Calculated properties

According to HSE06, TaPt2 in Cmcm (uniaxially strained by +0.75% along [100]) has a theoretical bandgap energy of 0.00 eV.
At the GGA-PBEsol level, Nb in R-3m shows a DOS within ~0.2 eV of EF of 1.498 states/eV per atom, an average electron speed at the Fermi level of 5.677 10⁵ m/s, a Drude ħω_p (rms average over x, y and z) of 9.421 eV, a basal-plane Drude plasma energy ħω_p of 9.341 eV, a c-axis Drude plasma frequency of 9.577 eV and a ⟨ρλ⟩ (orientational average) of 3.809 10⁻¹⁶ Ω m². In the lab, Nb (Im-3m) shows a plasma energy of 7.21 eV (from infrared Drude fit, optical), a plasma energy of 7.91 eV (from infrared Drude fit, optical) and a product of resistivity and mean free path of 3.72 10⁻¹⁶ Ω m² (the material constant of Mayadas et al.).
According to HSE06, WC-type MoN has a mean atomic volume of 9.8 A^3/atom. In the lab, MoN (P63mc) shows a volume of 10.01 Å³/atom (diffraction).
At the r²SCAN+rVV10 level, HfPdNiGa in F-43m shows a formation enthalpy of -0.62 eV/atom.
According to HSE06, ottemannite (Sn2S3) in Pnma (uniaxially strained by +1% along [010]) has a theoretical smallest direct gap of 1.653 eV, a total energy per atom referenced to zero strain of 0.572 meV/atom and a uniaxial stress (tension positive) of 0.710 GPa.
At the rVV10 level, Br2ICl in C2/m ((001) in-plane biaxial strain of -1.5%) (remark: doubtful: it relaxed to a cell whose proportions differ from the given one's by over 8%) shows a mean atomic volume of 32.1 A^3/atom.
At the PET-OMat-S (machine-learned potential) level, TaRuCoCu in F-43m (remark: without LO-TO splitting) shows a highest Γ-point phonon frequency of 199 cm-1.
At the HSEsol level, BaPtSn in P-6m2 shows a theoretical bandgap energy of 0.00 eV.
At the r²SCAN level, Ta2ZnGa3 in R-3m shows a ρ0 × λ (∥ c) of 21.36 10⁻¹⁶ Ω m².
At the EAM (force field) level, L21 TaNi2Al ((001) in-plane biaxial strain of +0.5%) shows a lowest Γ-point phonon frequency excluding acoustic modes (imaginary reported as negative) of 180.2 cm-1.
According to r²SCAN, Zr3Pd4Sb4 in I-42m has an a of 6.347 Å, a unit cell dimension c of 12.52 Å, a ρ of 7.814 g/cc and a nearest-neighbor distance averaged over all atoms of 2.712 Å.
According to GW (G0W0@HSE06), AgCuAl2Te4 in I-4 has a theoretical smallest direct gap of 2.290 eV.
At the HSE06 level, Al4N3P in Cm shows a mean atomic volume of 12.5 A^3/atom.
At the GGA-PBEsol level, ZnCd3SeTe3 in Pmm2 shows a theoretical bandgap energy of 0.56 eV.
At the GGA-PBEsol level, ilmenite-type ZnSiO3 in R-3 shows a mean atomic volume of 9.0 A^3/atom. Experiment gives ZnSiO3 (C2/c) a volume of 11.05 Å³/atom (diffraction).
According to HSE06, Zr3TiO in Pm-3m has a DOS within ~0.2 eV of EF of 0.650 states/eV per atom, a GH of 86.90 GPa, a Young's modulus E in the Hill approximation of 216.6 GPa, a C11 of 244.6 GPa, a C12 of 91.31 GPa and a C44 of 94.49 GPa.
According to GGA-PBEsol, La3YO in Pm-3m (under 0.5 GPa) has an a of 5.079 Å, a ρ of 6.611 g/cc and a nearest-neighbor distance averaged over all atoms of 2.750 Å.
According to rVV10, ZrSnS2Te2 in P3m1 (uniaxially strained by +0.75% along [11-20]) (remark: without LO-TO splitting) has a highest Γ-point phonon frequency of 281 cm-1.
At the r²SCAN+rVV10 level, TiHfS3Se in P3m1 shows a theoretical bandgap energy of 0.21 eV.
According to HSE06+BSE, BSeF in P3m1 has a ground-state direct-exciton binding energy of 0.584 eV, a lowest bright exciton energy of 4.483 eV and a refractive index n at 589 nm with electron-hole interaction of 2.405.
At the GGA-PBEsol level, BiSbIn2S6 in Pm shows a mean atomic volume of 24.7 A^3/atom.
At the optB86b-vdW level, Cd4SnSiO8 in F-43m shows a mean atomic volume of 13.1 A^3/atom.
At the HSE06 level, Li2CaThTe4 in P2/m shows an effective mass of electrons of 0.47 m_0.
According to r²SCAN, ScRh2NiB in P4/mmm (+1.5% biaxial strain in the (110) plane) has a lowest Γ-point phonon frequency excluding acoustic modes (imaginary reported as negative) of 97.35 cm-1.
At the r²SCAN+rVV10 level, TaIrCoNi in I-4m2 shows a DOS within ~0.2 eV of EF of 0.681 states/eV per atom, an average electron speed at the Fermi level of 3.073 10⁵ m/s, a spin polarisation of the electronic states near the Fermi level of -37.13 % and a highest spin magnetic moment among all atomic sites of 1.610 μ_B.
At the MACE-MPA-0 (machine-learned potential) level, La4Pt3O8 in I4/mmm shows a C44 of 4.54 GPa and a Poisson's ratio (Voigt–Reuss–Hill average) of 0.412.
According to HSE06+BSE, monoclinic Ba2BiTaO6 (uniaxially strained by +2% along [001]) has a refractive index n at 589 nm with electron-hole interaction of 2.467.
At the HSEsol level, Sr3AsIBr2 in P4/mmm (remark: without LO-TO splitting) shows a highest Γ-point phonon frequency of 163 cm-1.
At the rVV10 level, YHAt2 in P6_3/mmc shows a B0 of 29 GPa.
At the rev-vdW-DF2 level, Pt2AuCu in P4mm shows a DOS within ~0.2 eV of EF of 0.929 states/eV per atom and an average electron speed at the Fermi level of 3.884 10⁵ m/s.
At the r²SCAN level, TaNb3V4Al4 in Pmm2 shows a mean atomic volume of 15.5 A^3/atom.
At the GGA-PBEsol level, Ti3Pt2PdIn2Al in Amm2 shows a B0 of 142 GPa.